First-principles data

orthorhombic AgCuZnSnTe4 (space group Ama2) | DFT-r2SCAN | electronic density of states near the Fermi level (within about 0.4 eV) 0.245 states/eV per atom | energy difference ΔE with respect to the I-4 ordered configuration 26.72 meV atom⁻¹
tetragonal Hf9Pd11 (space group I4/m), on the lattice of Hf9Ni11 | HISS | electronic density of states near the Fermi level (within about 0.4 eV) 0.441 states/eV per atom
tetragonal FeZrF6 (space group P4/mmm), P4/mmm order with 33% unlike pairs | v2-sregTM | electronic density of states near the Fermi level (within about 0.4 eV) 0.366 states/eV per atom | spin polarization near EF -76.42 % | maximum atom-resolved spin moment 3.899 Bohr magnetons
trigonal Ni2Au3CuSn6 (space group P-31c), at 12 GPa | DFT-PBEsol | electronic density of states near the Fermi level (within about 0.4 eV) 0.344 states/eV per atom
CuGeSiP3 (space group Cm), Cm order with 57% unlike pairs | DFT-r2SCAN | electronic density of states near the Fermi level (within about 0.4 eV) 0.168 states/eV per atom | E_rel (reference: Cm ordering, 71% unlike pairs) 51.83 meV atom⁻¹
hexagonal FeWP2 (space group P6_3/mmc) | DFT-r2SCAN (remark: doubtful: the average over energy may be far from the value at the Fermi level itself, and can even change the other way) | electronic density of states near the Fermi level (within about 0.4 eV) 0.675 states/eV per atom
monoclinic Hf5Ti3Ta6 (space group Pm) | DFT-PBEsol | electronic density of states near the Fermi level (within about 0.4 eV) 1.262 states/eV per atom
orthorhombic FeSn2 (space group Fddd), spins alternating (001) planes | DFT-HSE06 | electronic density of states near the Fermi level (within about 0.4 eV) 0.376 states/eV per atom | maximum atom-resolved spin moment 2.972 Bohr magnetons | total energy with respect to the ferromagnetically initialised solution 82.86 meV per Fe atom [measured: FeSn2 (I4/mcm): ordered moment = 1.7 μB (for Fe, 5 K, magnetic structure in MAGNDATA)]
tetragonal SrCaFeGeO6 (space group P4/nmm) | TM | electronic density of states near the Fermi level (within about 0.4 eV) 0.188 states/eV per atom | spin polarization near EF -38.11 % | maximum atom-resolved spin moment 2.972 Bohr magnetons
monoclinic Cd6Se5Te (space group C2/m), at 2 GPa | DFT-r2SCAN | electronic density of states near the Fermi level (within about 0.4 eV) 0.197 states/eV per atom
orthorhombic TiAlN2 (space group Pmmn) | DFT-PBEsol | electronic density of states near the Fermi level (within about 0.4 eV) 0.324 states/eV per atom | energy difference ΔE with respect to the P3m1 ordered configuration -150.9 meV atom⁻¹
trigonal Hf2Zr2NbS10 (space group P3m1), +0.5% biaxial strain in the (0001) plane | rev-vdW-DF2 | electronic density of states near the Fermi level (within about 0.4 eV) 0.217 states/eV per atom | E_strain 0.553 meV atom⁻¹ | mean in-plane stress σ∥ (positive = tensile) 0.803 GPa
rhombohedral Pd4In3 (space group R-3) | BEEF-vdW | electronic density of states near the Fermi level (within about 0.4 eV) 0.383 states/eV per atom
Sn5ZnSe3Te3 (space group P3m1) | DFT-PBEsol | electronic density of states near the Fermi level (within about 0.4 eV) 0.164 states/eV per atom
tetragonal HfPd9Sn2 (space group P4/mmm) | DFT-r2SCAN | electronic density of states near the Fermi level (within about 0.4 eV) 0.234 states/eV per atom | G_Hill 71.03 GPa | VRH Young's modulus 187.5 GPa | elastic tensor component C11 247.1 GPa | elastic tensor component C12 141.2 GPa | elastic tensor component C13 135.7 GPa
tetragonal Fe6Co2MnNi (space group I4mm), I4mm order with 71% unlike pairs | DFT-r2SCAN (remark: doubtful: the cell isn't fully relaxed) | electronic density of states near the Fermi level (within about 0.4 eV) 0.665 states/eV per atom | spin polarization near EF -45.66 % | maximum atom-resolved spin moment 3.152 Bohr magnetons | E_rel (reference: P4mm ordering, 0% unlike pairs) 28.67 meV atom⁻¹
CaFeRhP2 (space group C2) | DFT-r2SCAN | electronic density of states near the Fermi level (within about 0.4 eV) 0.423 states/eV per atom | energy difference ΔE with respect to the I-4m2 ordered configuration -33.91 meV atom⁻¹
Sn6Ge7Pb3 (space group Pm) | TPSS | electronic density of states near the Fermi level (within about 0.4 eV) 0.205 states/eV per atom
rhombohedral Ni5Sn (space group R32), spins alternating (10-10) planes | TM | electronic density of states near the Fermi level (within about 0.4 eV) 1.515 states/eV per atom | maximum atom-resolved spin moment 0.000 Bohr magnetons
trigonal Ir5Co2SiGe3 (space group P3m1) | DFT-PBEsol | electronic density of states near the Fermi level (within about 0.4 eV) 0.721 states/eV per atom
monoclinic Fe3Cu5 (space group P2/m), at 16 GPa | DFT-r2SCAN (remark: doubtful) | electronic density of states near the Fermi level (within about 0.4 eV) 0.660 states/eV per atom | maximum atom-resolved spin moment 2.804 Bohr magnetons
CrPd9Ag2 (space group P4/mmm), spins alternating (100) planes | MVS | electronic density of states near the Fermi level (within about 0.4 eV) 1.124 states/eV per atom | maximum atom-resolved spin moment 3.535 Bohr magnetons
monoclinic NbMoCo (space group Cm), Cm order | DFT-PBEsol | electronic density of states near the Fermi level (within about 0.4 eV) 1.038 states/eV per atom | energy difference ΔE with respect to the I4mm ordered configuration 88.17 meV atom⁻¹
mu-Nb6Co7 (space group R-3m), at 5 GPa | DFT-r2SCAN | electronic density of states near the Fermi level (within about 0.4 eV) 1.110 states/eV per atom | spin polarization near EF -16.32 % | maximum atom-resolved spin moment 1.787 Bohr magnetons
trigonal Nb2Sn3S2Se8 (space group P3m1) | DFT (LDA) | electronic density of states near the Fermi level (within about 0.4 eV) 0.334 states/eV per atom
tetragonal Mn3Fe7Pt2Pd2 (space group P4mm) | GAM (remark: not the ground state) | electronic density of states near the Fermi level (within about 0.4 eV) 0.646 states/eV per atom | spin polarization near EF -38.62 % | maximum atom-resolved spin moment 3.386 Bohr magnetons
hexagonal W3GaC2 (space group P6_3/mmc), at 4 GPa | DFT-r2SCAN | electronic density of states near the Fermi level (within about 0.4 eV) 0.581 states/eV per atom
triclinic C20H12N4NiS8 (space group P-1), at 1 GPa | rVV10 | electronic density of states near the Fermi level (within about 0.4 eV) 0.102 states/eV per atom | spin polarization near EF -5.67 % | maximum atom-resolved spin moment 0.232 Bohr magnetons
tetragonal Fe4PdPtB4 (space group P4/m), no spin | DFT-PBEsol | electronic density of states near the Fermi level (within about 0.4 eV) 1.158 states/eV per atom | total energy with respect to the ferromagnetically initialised solution 159.3 meV per Fe atom
tetragonal V5Si3 | DFT (LDA) | electronic density of states near the Fermi level (within about 0.4 eV) 0.775 states/eV per atom
hexagonal Mn2Ge (space group P6_3/mmc), no spin | DFT (LDA) | electronic density of states near the Fermi level (within about 0.4 eV) 1.887 states/eV per atom
Ti3Co3RuAl (space group C2221), +6.75% shear strain between [100] and [010] | BEEF-vdW | electronic density of states near the Fermi level (within about 0.4 eV) 0.731 states/eV per atom | spin polarization near EF 29.78 % | maximum atom-resolved spin moment 0.820 Bohr magnetons